Calculated properties

r²SCAN+U gives Na2Li3Mn3O8 (P-4) a ΔE_f of -1.88 eV/atom.
r²SCAN+U predicts that NaFe2O3 (No. 11) has a calculated E_g of 0.74 eV.
HSE06 hybrid DFT gives NaInGe2O6 (No. 15) a calculated E_g of 4.37 eV.
HSE06 hybrid DFT gives LiLu2SbO6 (No. 146) a net spin moment of 0.00 μB per atom.
r²SCAN linear response, Monte Carlo gives AgMnTe2 (No. 122) (transition: Curie) a Curie point from linear-response theory of 517 K.
r²SCAN+U+rVV10 gives CsMoCl3 (No. 15) a density ρ of 3.74 g/cm3.
r2SCAN meta-GGA gives Fe2RhAu2 (No. 139) a net spin moment of 0.00 μB per atom.
r2SCAN meta-GGA gives Mn5FeIr4 (No. 109) a density ρ of 13.51 g/cm3, an E_coh of 5.30 eV/atom and an electronic density of states at the Fermi level N(E_F) of 0.599 per eV per atom.
r²SCAN+rVV10 gives MnGeTe3 (No. 160) a density ρ of 6.30 g/cm3, an energy relative to competing phases of 11 meV/atom, an E_coh of 3.27 eV/atom and an electronic density of states at the Fermi level N(E_F) of 0.34 per eV per atom.
r²SCAN+rVV10 gives ZrNBr (P-3m1) an exfoliation energy (E_exf) of 16.2 meV/Å^2.
r2SCAN meta-GGA predicts that ReMnAl2 (No. 99) has a ΔE_f of -0.23 eV/atom.
HSE06+D3 gives MgSO4·H2O (No. 15) a ΔE_f of -1.79 eV/atom. In the lab, MgSO4·H2O (C2/c) shows a formation enthalpy of -382.9 kcal/mol for MgSO4(H2O)1 (298 K, crystalline).
r²SCAN+U predicts that Rb4Mn3F11 (P4mm) has a mean atomic volume of 16.9 Å^3/atom.
r2SCAN meta-GGA gives Ba2MnIF5 (No. 71) a maximum atomic magnetic moment μ_max of 4.24 Bohr magnetons, a spontaneous magnetization of 0.00 T and a FM stabilisation energy against the most favourable competing order of -12.1 meV per magnetic atom.
r2SCAN meta-GGA gives HfPd2Cd (No. 225) a density ρ of 12.09 g/cm3, an E_coh of 4.53 eV/atom and an electronic density of states at the Fermi level N(E_F) of 0.51 per eV per atom.
r2SCAN meta-GGA gives YMnNi (No. 194) a maximum atomic magnetic moment μ_max of 3.56 Bohr magnetons, a spontaneous magnetization of 0.74 T, a Fermi-level spin polarization magnitude of 34 % and a FM stabilisation energy against the most favourable competing order of 45 meV per magnetic atom.
PBEsol+DMFT at 600 K with J = 0.89 eV and a fixed double counting, paramagnetic gives NbMnSi (No. 189) (j: 0.89, double counting: fixed, kelvin: 600) a DMFT gap in the paramagnetic phase of 0.0 eV, a largest PM-state long-lived site magnetic moment along one axis calculated with DMFT of 2.4 Bohr magnetons and a maximum DMFT instantaneous local moment √⟨m_z²⟩ of 2.91 Bohr magnetons.
r²SCAN+rVV10 gives Mn2PdTe3 (No. 187) a bulk modulus of 68 GPa.
r2SCAN meta-GGA predicts that RbBiClF6 (No. 8) has a density ρ of 3.55 g/cm3, an energy relative to competing phases of 26 meV/atom and an E_coh of 3.19 eV/atom.
r2SCAN meta-GGA gives LiCN (I4mm) a mean atomic volume of 13.1 Å^3/atom. When LiCN (Pnma) is measured, the volume is 17.69 Å³/atom (diffraction).
r2SCAN meta-GGA predicts that U4Tc7Si6 (No. 229) has a net spin moment of 0.16 μB per atom.
r²SCAN+U predicts that MnSbO2F (No. 9) has a maximum altermagnetic spin splitting of 0.17 eV and an energy gain of the most stable altermagnetic configuration over the lowest non-altermagnetic one of 5.9 meV per magnetic atom.
r2SCAN meta-GGA gives LuSn2NbO6 (No. 87) a net spin moment of 0.00 μB per atom.
r2SCAN meta-GGA gives ScW2Re2B5 (Cmcm) a ΔE_f of -0.46 eV/atom.